First-principles data

Compound & Space group & Case & measured & Functional & Remark & Volume [Å³ per atom] \\
\hline
Sc2InGaN4 & Pm & - & - & SevenNet-l3i5 (machine-learned potential) & - & 14.2 \\
CrCo3 & Pm-3m & - & - & HSE06 & - & 12.8 \\
Mg2AsP7 & P1 & -2% biaxial strain in the (001) plane & - & LDA & - & 19.0 \\
HfFe2Pd9 & P-3m1 & - & - & PBEsol & not the ground state & 14.6 \\
Ti2ZrN3 & I4/mmm & - & - & SOGGA & - & 10.2 \\
Nb8Mn & I4/mmm & - & - & r2SCAN & - & 17.2 \\
ScAuGe & F-43m & - & ScAuGe (P63mc): volume = 18.34 Å³/atom (diffraction) & PBEsol & - & 19.8 \\
Sc2AlN3 & I4/mmm & at 4.5 GPa & - & r2SCAN & - & 10.3 \\
WTiCN & R3m & pressure: 7.5 GPa & - & HSE06 & - & 9.7 \\
V6Pd2CuAu & Amm2 & - & - & HSE06 & - & 13.7 \\
Tl2PbI3Cl & Cm & - & - & SevenNet-0 (machine-learned potential) & doubtful: it relaxed to a cell whose proportions differ from the given one's by over 8% & 46.2 \\
α-Zn2V2O7 & - & - & Zn2V2O7 (C2/m): volume = 12.71 Å³/atom (diffraction) & r2SCAN & - & 13.2 \\
C5Si3 & Cm & - & - & HSE06 & - & 9.1 \\
MgScNO & P4/mmm & pressure: 7.5 GPa & - & HSEsol & - & 10.0 \\
LiNbFeSn & F-43m & - & - & LAK & - & 15.0 \\
orthorhombic Cu2GeSe3 & - & - & Cu2GeSe3 (Cc): volume = 21.48 Å³/atom (293 K, diffraction) & r2SCAN & - & 21.6 \\
In3Ga2As4Sb & R3m & pressure: 1.5 GPa & - & r2SCAN & - & 26.8 \\
fluorite-type CoSi2 & Fm-3m & (001) plane strained biaxially by +1% & unstrained CoSi2 (Fm-3m): volume = 12.87 Å³/atom (diffraction) & LAK & - & 12.8 \\
La2Ni8SiGe & Immm & - & - & PBEsol & - & 14.1 \\
bismuthinite (Bi2S3) & Pnma & -2.4% uniaxial strain along [001] & unstrained Bi2S3 (Pnma): volume = 25.35 Å³/atom (diffraction) & r²SCAN+D3(BJ)-ATM & - & 25.0 \\
LaNi2BiC & Cmcm & - & - & vdW-DF2 & - & 20.4 \\
ZrTiPbO2 & Cmcm & - & - & LDA & doubtful & 14.7 \\
B2 RhAl & Pm-3m & - & - & LDA & - & 12.9 \\
MoWRh6 & P-6m2 & - & - & TM & - & 14.0 \\
SrIr2As2 & I4/mmm & - & - & HSE06 & - & 19.9 \\
PbHg3ZnTe5 & R3m & - & - & LDA & - & 34.4 \\
SrZn2GeP & I4mm & - & - & PBEsol & - & 20.2 \\
Mg3N2 & R-3c & uniaxial strain ∥ [0001]: -1% & - & PBEsol & - & 11.9 \\
Al2In2P3As & P3m1 & - & - & MACE-MPA-0 (machine-learned potential) & - & 24.2 \\
TlHF2 & R-3m & uniaxial strain ∥ [0001]: -1% & - & PBEsol & - & 19.2 \\
In5AlSb6 & R3 & - & - & r2SCAN & - & 34.1 \\
Sr2AgSb & R-3m & - & - & TPSSh & - & 31.4 \\